{"compound": "tantalum vanadium oxide (TaVO5)", "space_group": "Pnma", "system": "Mo replacing Ta, 1 of 4 replaced", "method": "PBEsol", "unit cell dimension a [angstrom]": 11.89, "b-axis lattice constant [angstrom]": 5.529, "lattice parameter c [angstrom]": 6.954, "mean distance between the dopant and its 6 nearest neighbours [angstrom]": 1.920, "relative change in volume per atom [%]": -1.151}
{"compound": "TaIrO4", "space_group": "Pmn21", "system": "Sb substituting for Ta, 25% Sb", "method": "r2SCAN", "unit cell dimension a [angstrom]": 3.187, "b-axis lattice constant [angstrom]": 9.441, "lattice parameter c [angstrom]": 4.641, "mean distance between the dopant and its 6 nearest neighbours [angstrom]": 2.239, "relative change in volume per atom [%]": 2.775}
{"compound": "zinc metavanadate (ZnV2O6)", "space_group": "C2", "system": "neutral vacant O site (site 2 of 3), 36-atom supercell", "method": "PBE", "remark": "doubtful", "largest single-site spin moment (m_max) [Bohr magnetons]": 0.606}
{"compound": "As4Ga5Sb(010) slab", "space_group": "Imm2", "system": "t_film = 10.2 Å", "method": "PBE", "remark": "doubtful: it includes the strain energy of another functional's geometry", "surface energy per unit area [J/m2]": 0.5}
{"compound": "bcc elemental potassium", "method": "PW91", "DOS within ~0.4 eV of E_F [states/eV per atom]": 0.775}
{"compound": "AsO8PSc2", "space_group": "I-4m2", "method": "MACE-MPA-0 (machine-learned potential)", "polycrystalline shear wave velocity [km/s]": 4.070, "Θ_D (elastic) [K]": 599.5}
{"compound": "γ-MoC", "space_group": "P-6m2", "system": "(11-20) surface, 8.7 Å film", "method": "PBE", "remark": "doubtful: it includes the strain energy of another functional's geometry", "surface energy per unit area [J/m2]": 3.4}
{"compound": "rock-salt gadolinium(III) nitride(001) slab", "system": "t_film = 9.8 Å", "method": "LDA", "magnetization M [μB per atom]": 3.5}
{"compound": "AuPdZn2", "space_group": "Fm-3m", "system": "(110) surface, 8.8 Å film", "method": "r2SCAN", "surface energy per unit area [J/m2]": 1.1}
{"compound": "barium strontium fluoride (BaSr3F8)", "space_group": "Pm-3m", "system": "La replacing Sr, 1 of 6 replaced", "method": "PBEsol", "total spin moment per cell [Bohr magnetons]": 0.924, "largest single-site spin moment (m_max) [Bohr magnetons]": 0.198}
{"compound": "In2GaAl3Sb2As4", "space_group": "Cm", "method": "PBEsol", "volume per atom [Å³/atom]": 27}
{"compound": "CGe2Si", "space_group": "P-4m2", "system": "neutral vacant Ge site, 32-atom supercell, referenced to the pure elements", "method": "PBEsol", "E_form [eV]": 1.5}
{"compound": "hafnium tantalum niobium carbide (HfTaNbC3)", "space_group": "P3m1", "system": "Sc replacing Ta, 1 of 4 replaced", "method": "r2SCAN", "DOS within ~0.4 eV of E_F [states/eV per atom]": 0.242}
{"compound": "orthorhombic perovskite magnesium metagermanate(001) slab", "system": "t_film = 9.9 Å", "measured": "bulk MgGeO3 (Pbca): optical gap 5.68 eV (polycrystal, 295 K, diffuse reflectance)", "method": "HSE06@PBE", "theoretical minimum direct band gap [eV]": 3.602}
{"compound": "Mo3Se4Te4W", "space_group": "P3m1", "system": "S replacing Te (site 2 of 4), 1 of 12 replaced", "method": "MACE-MPA-0 (machine-learned potential)", "remark": "doubtful: it includes the strain energy of another functional's geometry", "substitution energy E_sub [eV]": -0.7}
{"compound": "hafnium cobalt nickel silicide (HfCoNiSi2)", "space_group": "C2/m", "system": "neutral Co-on-Hf antisite defect, 30-atom supercell", "method": "PBEsol", "average nearest-neighbor outward relaxation at the defect site [angstrom]": -0.002, "largest host-atom relaxation distance [angstrom]": 0.065}
{"compound": "AlBNP", "space_group": "P-6m2", "system": "C replacing N, 1 of 12 replaced", "method": "LDA", "total spin moment per cell [Bohr magnetons]": 1, "largest single-site spin moment (m_max) [Bohr magnetons]": 0.465}
{"compound": "gallium aluminum sulfide (GaAlS3)", "space_group": "Cc", "method": "r2SCAN", "theoretical E_g [eV]": 2.8}
{"compound": "tungsten diarsenide (WAs2)", "space_group": "C2/m", "system": "(100) facet, t_film = 16.0 Å", "method": "PBE", "surface energy per unit area [J/m2]": 1.1}
{"compound": "iron nickel phosphide (Fe3NiP2)", "space_group": "Pmn21", "method": "PBEsol", "unit cell dimension a [angstrom]": 3.504, "b-axis lattice constant [angstrom]": 5.558, "lattice parameter c [angstrom]": 6.516, "calculated density [g/cm^3]": 7.541, "average nearest-neighbor distance ⟨d_NN⟩ [angstrom]": 2.171, "shortest nearest-neighbor distance [angstrom]": 2.137}
{"compound": "AlInP2", "space_group": "P-4m2", "method": "WC", "remark": "doubtful: it includes the strain energy of another functional's geometry", "mixing energy relative to InP and AlP in the F-43m structure [meV per atom]": 11.06}
{"compound": "zirconium titanium silicide (ZrTiSi2)", "space_group": "P21/m", "method": "rVV10", "DOS within ~0.2 eV of E_F [states/eV per atom]": 0.306}
{"compound": "calcium gold nitride (Ca2AuN)", "space_group": "P21/m", "system": "neutral O at an interstitial site, 32-atom supercell", "method": "PBEsol", "largest host-atom relaxation distance [angstrom]": 0.364}
{"compound": "RbGaS2", "space_group": "C2/c", "method": "PBE", "volume per atom [Å³/atom]": 31}
{"compound": "cadmium nickel bromide (CdNi2Br6)", "space_group": "C2/m", "system": "ultrathin sheet, 2L", "method": "rev-vdW-DF2", "theoretical E_g [eV]": 0.7}
{"compound": "indium aluminum antimonide (InAlSb2)", "space_group": "R3m", "method": "LDA", "remark": "doubtful: the gap is so narrow that the bands may be crossed or inverted", "theoretical E_g [eV]": 0.1}
{"compound": "cesium scandium fluoride (CsScF4)", "space_group": "I-4m2", "system": "(100) facet, t_film = 16.2 Å", "method": "PBEsol", "CBM depth below vacuum [eV]": 2.4}
{"compound": "face-centered cubic platinum", "measured": "volume 15.08 Å³/atom (diffraction)", "method": "PW91", "volume per atom [Å³/atom]": 16}
{"compound": "hafnium zirconium nitride (Hf4ZrN5)", "space_group": "Immm", "method": "PET-OMat-S (machine-learned potential)", "remark": "without LO-TO splitting", "top zone-centre optical mode [1/cm]": 512}
{"compound": "3R-molybdenum(IV) telluride", "system": "ultrathin sheet, 3L", "measured": "MoTe2 (P63/mmc): ionisation energy 4.9 eV ((0001) face, photoemission)", "method": "r2SCAN", "remark": "doubtful", "IP [eV]": 4.8}
{"compound": "TaNbP2", "space_group": "Pc", "system": "(010) surface, 14.1 Å film", "method": "PBEsol", "average nearest-neighbor distance ⟨d_NN⟩ [angstrom]": 2.474, "separation of the film's two opposite outermost atomic planes [angstrom]": 13.10, "shortest nearest-neighbor distance [angstrom]": 2.361}
{"compound": "BrCd3Cl3F2", "space_group": "Fmm2", "method": "PBEsol", "avg. distance from Cl to its 3 NNs [angstrom]": 2.621}